Computed values

LDA run on Nb3CN2 (P-3m1) finished: density of states within about 0.4 eV of the Fermi level = 0.429 states/eV per atom
vdW-DF-C09 run on La2Ag3Cu3Al4 (Amm2) finished: density of states within about 0.4 eV of the Fermi level = 0.441 states/eV per atom
optB88-vdW run on PtSeTe (P3m1), P3m1 chemical order, 75% hetero-pairs finished: density of states within about 0.4 eV of the Fermi level = 0.352 states/eV per atom
RPBE run on hafnium zirconium tantalum oxide HfZr₂TaO₈ (Amm2) (remark: doubtful: a missing or small moment may come from starting with too little spin, or none) finished: density of states within about 0.4 eV of the Fermi level = 0.347 states/eV per atom
optB88-vdW run on AlB₂As₃ (P6̄m2), at 4 gigapascals finished: density of states within about 0.4 eV of the Fermi level = 0.262 states/eV per atom
LDA run on NiAg11Sn3Sb (Pm), -2% biaxial strain in the (100) plane finished: density of states within about 0.4 eV of the Fermi level = 0.325 states/eV per atom
PBE run on strontium titanium ruthenium oxide Sr₂TiRuO₆ (P4/mbm), -1% equibiaxial strain in (001) finished: density of states within about 0.4 eV of the Fermi level = 0.295 states/eV per atom, spin polarisation near the Fermi level = -7.73 %, largest spin moment on one atom = 0.890 μB, energy relative to the unstrained cell = 2.820 meV/atom, mean in-plane stress, positive in tension = -2.741 GPa
r²SCAN run on Ge₃Bi₂Se₃Te₃ (C2/m) finished: density of states within about 0.4 eV of the Fermi level = 0.192 states/eV per atom
PBEsol run on Sn₂Sb₂Te₅ (P1̄) finished: density of states within about 0.4 eV of the Fermi level = 0.271 states/eV per atom, energy relative to the Cm order = 1.463 meV/atom
GFN1-xTB (tight binding) run on NbW₃S₃Se₅ (Pm), +3.6% equibiaxial strain in (001) finished: density of states within about 0.4 eV of the Fermi level = 0.303 states/eV per atom, energy relative to the unstrained cell = 25.73 meV/atom, mean in-plane stress, positive in tension = 5.941 GPa
LDA run on WTeO₆ (Pmmn) (remark: doubtful) finished: density of states within about 0.4 eV of the Fermi level = 0.190 states/eV per atom
r2SCAN+rVV10 run on copper oxide CuO (P6₃/mmc), at 2 gigapascals (remark: doubtful) finished: density of states within about 0.4 eV of the Fermi level = 0.856 states/eV per atom
PBEsol run on Ta4Ru2C3N3 (P-62m), -1.5% biaxial strain in the (10-10) plane (remark: doubtful) finished: density of states within about 0.4 eV of the Fermi level = 0.532 states/eV per atom
r²SCAN run on titanium aluminum carbide Ti₃AlC₂ (P6₃/mmc), uniaxial strain ∥ [0001]: +1.5% finished: density of states within about 0.4 eV of the Fermi level = 0.299 states/eV per atom
PBE run on Fe3Co2Ni7 (Pmmm), -3% biaxial strain in the (001) plane, other dimensions held finished: density of states within about 0.4 eV of the Fermi level = 0.800 states/eV per atom, spin polarisation near the Fermi level = -51.05 %, largest spin moment on one atom = 2.726 μB, energy relative to the unstrained cell = 29.80 meV/atom, mean in-plane stress, positive in tension = -15.37 GPa
LDA run on ScMn2AlC (P4/mmm), spins alternating (110) planes finished: density of states within about 0.4 eV of the Fermi level = 0.826 states/eV per atom, largest spin moment on one atom = 1.325 μB
PBEsol run on Sn3MoSe6Te2 (Pm) finished: density of states within about 0.4 eV of the Fermi level = 0.465 states/eV per atom
LDA run on copper gallium vanadium oxide Cu₄GaVO₈ (I4̄m2) finished: density of states within about 0.4 eV of the Fermi level = 0.504 states/eV per atom, spin polarisation near the Fermi level = -11.41 %, largest spin moment on one atom = 0.270 μB
r²SCAN run on WNb2Mo3Co7 (R3m), -0.75% biaxial strain in the (11-20) plane finished: density of states within about 0.4 eV of the Fermi level = 1.011 states/eV per atom, spin polarisation near the Fermi level = -23.19 %, largest spin moment on one atom = 1.909 μB
PBEsol run on CdFeSSe (Cm) finished: density of states within about 0.4 eV of the Fermi level = 0.759 states/eV per atom, largest spin moment on one atom = 2.999 μB
PBEsol run on TiAg3Al8 (C222) finished: density of states within about 0.4 eV of the Fermi level = 0.434 states/eV per atom
LDA run on 4Hb-TaS₂ (P6₃/mmc), constrained to the TaSe₂ lattice finished: density of states within about 0.4 eV of the Fermi level = 0.565 states/eV per atom
r²SCAN run on SnWS₃Se (Ima2) finished: density of states within about 0.4 eV of the Fermi level = 0.362 states/eV per atom
PBE run on WMoTe4 (Pm), +3% biaxial strain in the (001) plane finished: density of states within about 0.4 eV of the Fermi level = 0.364 states/eV per atom
PBE run on Hf2ZrNbO8 (P-4m2) (remark: doubtful) finished: density of states within about 0.4 eV of the Fermi level = 0.260 states/eV per atom
rSCAN run on FeBi intermetallic (Cmcm) (remark: not the ground state) finished: density of states within about 0.4 eV of the Fermi level = 0.763 states/eV per atom, largest spin moment on one atom = 2.602 μB
revPBE+SOC run on Ta₃AlC₂ MAX phase, +2% equibiaxial strain in (0001) finished: density of states within about 0.4 eV of the Fermi level = 0.268 states/eV per atom
PBE run on tetragonal Nb₅Ge₃, -4.5% equibiaxial strain in (110) finished: density of states within about 0.4 eV of the Fermi level = 0.451 states/eV per atom, energy relative to the unstrained cell = 82.77 meV/atom, mean in-plane stress, positive in tension = -18.26 GPa
r²SCAN run on lead germanide Pb₅Ge₁₁ (P3m1), (0001) plane strained biaxially by +3%, remaining dimensions unchanged (remark: doubtful: the k-mesh, or the interpolation on it, may be too coarse) finished: density of states within about 0.4 eV of the Fermi level = 0.162 states/eV per atom
PBE run on lanthanum iron sulfide LaFeS₃ (R3m), at 4.5 gigapascals finished: density of states within about 0.4 eV of the Fermi level = 0.654 states/eV per atom, largest spin moment on one atom = 2.171 μB
optB88-vdW run on AuNiSn₂ intermetallic (P3m1) finished: density of states within about 0.4 eV of the Fermi level = 0.425 states/eV per atom
revPBE run on LaMn2Ge2 (I4/mmm), spins ferromagnetic finished: density of states within about 0.4 eV of the Fermi level = 0.649 states/eV per atom, spin polarisation near the Fermi level = -23.04 %, largest spin moment on one atom = 2.036 μB; vs experiment: LaMn2Ge2 (I4/mmm): ordered moment = 3 μB (for Mn, 2 K, neutron diffraction)